First-principles data

- MgTa2O6 [P42/mnm], (001) surface, 9.2 Å film: SevenNet-l3i5 (machine-learned potential) surface energy σ 1.83 J m⁻²
- ordered In$_{0.8}$Ga$_{0.2}$P [Cm], neutral native In interstitial (In$_{\mathrm{i}}$), 30-atom cell, from the pure elements: r2SCAN+D4 (remark: doubtful: it includes the strain energy of another functional's geometry) defect formation enthalpy ΔH$_{f}$ 2.98 eV
- (10$\bar{1}$1) PtCu surface [R$\bar{3}$m], 6.9 Å film: SevenNet-0 (machine-learned potential) surface energy σ 1.60 J m⁻²
- Mg2Cd2Se3Te [Pmm2], neutral O interstitial, 32-atom cell: r²SCAN maximum change in position of a host atom 0.855 angstrom
- (11$\bar{2}$0) AuSbTe$_{2}$ surface [R3m], 8.3 Å film: PBE+D3(BJ) (remark: doubtful: it includes the strain energy of another functional's geometry) surface energy σ 0.71 J m⁻²
- WSiC2 [P63mc], (11-20) surface, 6.2 Å film: PBE nearest-neighbor distance averaged over all atoms 1.892 angstrom, geometric slab thickness excluding atomic radii 4.792 angstrom, min. internuclear distance 1.806 angstrom
- ScPb2TaO6 [Amm2], neutral O vacancy (next to 1 Pb, 1 Sc and 1 Ta), 30-atom cell: SCAN theoretical largest energy gap near the Fermi level 1.304 eV, theoretical E$_{LUMO}$ − E$_{HOMO}$ 1.152 eV
- (11$\bar{2}$0) RhPt surface [R$\bar{3}$m], 5.5 Å film: RPBE workfunction 4.96 eV
- 2H-SnS2 [P-3m1], sheet, 2 layers: HSE06 theoretical minimum direct band gap 2.573 eV [lab value: bulk SnS2 (P-3m1): smallest direct gap = 2.88 eV (optical measurement)]
- Hg$_{2}$ZnTe$_{3}$ [Cc]: PET-MAD-S 1.6 (machine-learned potential) B$_{0}$ 42 GPa
- (010) NbVO$_{5}$ surface [Cm], 9.2 Å film: HSE03 theoretical minimum direct band gap 3.053 eV
- Cu3In2AlO6 [C2/m], neutral Cu vacancy (4-fold site), 36-atom cell: PBEsol (remark: doubtful) total spin moment per cell 1 Bohr magnetons
- (100) α-cristobalite silicon(IV) oxide surface, 5.0 Å film: r²SCAN theoretical minimum direct band gap 6.667 eV [lab value: bulk SiO2 (P42/mnm): optical gap = 8.75 eV (single crystal, 290 K, optical absorption threshold)]
- HfZrSnS$_{6}$, isolated sheet: PBEsol nearest-neighbor distance averaged over all atoms 2.514 angstrom, height difference Δz between the highest and lowest atoms 3.157 angstrom, cell parameter a 3.617 angstrom, b 18.96 angstrom, average distance from S to its 3 nearest neighbors 2.556 angstrom
- Au$_{3}$NbSe$_{3}$S [R3m], Mo atom occupying a Nb lattice site (Mo$_{\mathrm{Nb}}$), 1 in 4: RPBE total spin moment per cell 0.926 Bohr magnetons, maximum atom-resolved spin moment 0.687 Bohr magnetons
- YNbN2S [P-6m2], (11-20) surface, 5.5 Å film: PBE (remark: doubtful: it includes the strain energy of another functional's geometry) surface energy σ 0.81 J m⁻²
- ZrGa$_{3}$ [I4/mmm], Sc atom occupying a Zr lattice site (Sc$_{\mathrm{Zr}}$), 1 in 9: PBEsol energy of substitution 0.23 eV
- TaNbCN [R3m], neutral B interstitial, 28-atom cell, from the pure elements: LDA defect formation enthalpy ΔH$_{f}$ 3.71 eV
- HfZrGe2O8 [P2]: SevenNet-0 (machine-learned potential) G$_{Hill}$ 35.86 GPa, isotropic Young's modulus in the Voigt–Reuss–Hill (VRH) scheme 100.4 GPa, largest normal-mode wavenumber at the simulation cell's Brillouin-zone center 821.7 cm⁻¹, Hill-averaged Poisson ratio 0.400, longitudinal acoustic velocity (polycrystalline average) 6.011 km/s, polycrystalline shear wave velocity 2.454 km/s
- TiMoN [P31m], neutral N vacancy (site 2 of 2), 27-atom cell: PBE average outward movement of the atoms coordinating the defect site 0.015 angstrom, maximum change in position of a host atom 0.054 angstrom
- HgMg$_{3}$Zn$_{2}$S$_{4}$Se$_{2}$ [Cm]: PBE harmonic mean of the directional hole effective masses 0.485 m0, E$_{mix}$ (ref. HgZn$_{5}$S$_{4}$Se$_{2}$ and HgMg$_{5}$S$_{4}$Se$_{2}$, both Cm) 10.50 meV/atom
- (111) fcc cobalt metal surface, 10.0 Å film: CHGNet 0.3.0 (machine-learned potential) surface energy σ 1.34 J m⁻² [lab value: Co (Fm-3m): mean surface energy = 2.282 J/m² (high temperature, near melting point)]
- (11$\bar{2}$0) GaAl$_{3}$AsSb$_{3}$ surface [R3m], 10.8 Å film: r2SCAN+rVV10 (remark: doubtful: it includes the strain energy of another functional's geometry) surface energy σ 0.72 J m⁻²
- (0001) hcp palladium surface, 11.4 Å film: r²SCAN workfunction 5.29 eV [lab value: Pd (fcc (A1), Fm-3m): work function = 4.99 eV]